Calculated properties

In the lab, CoAl (Pm-3m) shows a density of 6.14 g/cm³ (B2, from lattice parameters) and a = 2.85 Å (CsCl type).
Task: estimate the GGA-PBE result for B2 CoAl.
Answer: density 6.153 g/cm³, mean distance to the nearest neighbour 2.470 Å, lattice constant a 2.852 Å and mean distance from the Al site to its 8 nearest neighbours 2.470 Å

Q: What does PBE+D4 give for Al3 As1 P2 (Imm2)?
A: The transverse speed of sound in a polycrystal is 4.022 km/s and the elastic Debye temperature is 481.9 K.

Task: estimate the GGA-PBEsol result for F3 Li2 Na1 (P2/m).
Answer: shear modulus (Hill average) 39.42 GPa and Young's modulus (Hill average) 97.89 GPa

Task: estimate the PW91 result for cubic ReO₃ (+1% biaxial strain in the (110) plane).
Answer: mean Fermi velocity 8.457 10⁵ m/s

Task: estimate the WC result for HfSi2O6 (C222) (-0.8% biaxial strain in the (100) plane) (remark: doubtful).
Answer: hole mass (harmonic mean over directions) 1.892 m_e

Task: estimate the HSE result for a nanosheet of S2 Ti1 (on the lattice of VS2).
Answer: calculated band gap 0.00 eV

When Al1 Sb1 (F-43m) is measured, the smallest direct gap is 2.22 eV.
Q: What does rSCAN give for Al1 Sb1 (F4̄3m)?
A: The calculated smallest direct gap is 2.065 eV.

As measured, MgS (Fm-3m) has a volume of 17.61 Å³/atom (diffraction).
Task: estimate the GGA-PBEsol result for wurtzite MgS (P6₃mc).
Answer: volume 22.5 Å³ per atom

Q: What does PBE+D3(BJ) give for Al1 Br4 Li1 (Cmmm)?
A: The hole mass (harmonic mean over directions) is 1.076 m_e.

Q: What does PBEsol0 give for Pb1 Sn1 Te2 (R3̄m)?
A: The calculated smallest direct gap is 1.235 eV.

Q: What does GGA-PBE give for Bi2 K3 O9 Ta1 (P4/mmm) (remark: doubtful: it includes the strain energy of another functional's geometry)?
A: The energy of formation is -1.50 eV per atom.

Task: estimate the r²SCAN result for Mg2 Mn1 Se3 (C2/m) (+2% biaxial strain in the (100) plane).
Answer: net moment 0.00 μB per atom

Q: What does PBE+U give for Ag1 Fe1 Ge2 O6 (C222)?
A: The lattice constant a is 5.808 Å, the lattice constant b is 9.982 Å and the lattice constant c is 5.900 Å.

Task: estimate the HSE06@PBE result for Cd2 Se1 Te1 (Cm).
Answer: calculated smallest direct gap 1.121 eV

As measured, O1 Sn1 (P4/nmm) has a volume of 17.46 Å³/atom (diffraction).
Task: estimate the WC result for O1 Sn1 (Fm3̄m).
Answer: volume 16.2 Å³ per atom

Q: What does GW (G0W0 from PBE) give for alpha-GeTe?
A: The calculated smallest direct gap is 0.852 eV.

Task: estimate the PBE+D3(BJ) result for Hf1 S2 Se2 Sn1 (P2/m) (+1% biaxial strain in the (100) plane).
Answer: lattice constant a 5.876 Å, lattice constant b 3.731 Å, lattice constant c 6.621 Å, density 5.950 g/cm³, mean distance to the nearest neighbour 2.620 Å and shortest distance from Hf to its first shell of neighbours 2.553 Å

Q: What does GGA-PBEsol give for a nanosheet of Co1 O2 (+3.2% uniaxial strain in its plane, at right angles to a shortest lattice vector, other dimensions held)?
A: The net moment is 0.33 μB per atom.

Task: estimate the PW91 result for cubic LaAlO₃ (+2.4% biaxial strain in the (001) plane) (remark: doubtful).
Answer: hole mass (harmonic mean over directions) 0.922 m_e

Task: estimate the GGA-PBEsol result for Mo1 O4 Zr1 (P2₁) (+4.5% uniaxial strain along [001]).
Answer: lattice constant a 5.006 Å, lattice constant b 4.960 Å, lattice constant c 5.462 Å, density 6.302 g/cm³, mean distance to the nearest neighbour 2.049 Å and shortest distance from Mo to its first shell of neighbours 1.994 Å

Q: What does GGA-PBE give for Mg2Pb (Fm-3m)?
A: The lowest optical phonon at the zone centre (negative if imaginary) is 164.6 cm⁻¹.

Experiment gives Ag1 O3 Ta1 (R3c) a volume of 12.10 Å³/atom (diffraction).
Task: estimate the GGA-PBEsol result for Ag1 O3 Ta1 (R3̄c).
Answer: volume 12.0 Å³ per atom

Q: What does HSE06@PBE give for Ga3AlB2N6 (Cm) (at 2.5 GPa)?
A: The calculated band gap is 2.94 eV.

Task: estimate the GGA-PBE result for Au1 Cd1 Sn2 (P3̄m1).
Answer: density of states within about 0.2 eV of the Fermi level 0.370 states/eV per atom and mean Fermi velocity 8.307 10⁵ m/s

Task: estimate the optB88-vdW result for Mo2 S8 V1 W1 (P6̄m2).
Answer: density of states within about 0.4 eV of the Fermi level 0.163 states/eV per atom, spin polarisation near the Fermi level -18.70 % and largest spin moment on one atom 0.705 μB

Task: estimate the GGA-PBE result for Co1 Na2 O4 Si1 (C2/m).
Answer: energy of formation -1.76 eV per atom

Task: estimate the r²SCAN+rVV10 result for a nanosheet of S2 Zr1 (+2% uniaxial strain along a shortest lattice vector).
Answer: ionization potential 6.80 eV

Q: What does GGA-PBE give for Ga1 N3 Sc2 (P3m1)?
A: The static permittivity is 13.9.

Task: estimate the MACE-MPA-0+D3(BJ) (machine-learned potential) result for As1 Ga3 Sb2 (I4̄m2) (+2.4% uniaxial strain along [001]).
Answer: lowest optical phonon at the zone centre (negative if imaginary) 53.58 cm⁻¹

Q: What does r²SCAN give for Sr2GaSbO6 (P4/mmm)?
A: The bulk modulus is 163 GPa.

Experiment gives unstrained CuInO2 (3-layer polytype, R-3m) a highest zone-centre phonon of 678 cm⁻¹ (powder, Raman).
Q: What does PBE+D3(BJ) give for 2H-CuInO₂ (P6₃/mmc) (-3% biaxial strain in the (0001) plane) (remark: without LO-TO splitting)?
A: The top optical phonon is 704 cm⁻¹.

Q: What does GGA-PBE give for Ga1 N4 Sc2 Y1 (I4̄m2)?
A: The volume is 12.1 Å³ per atom.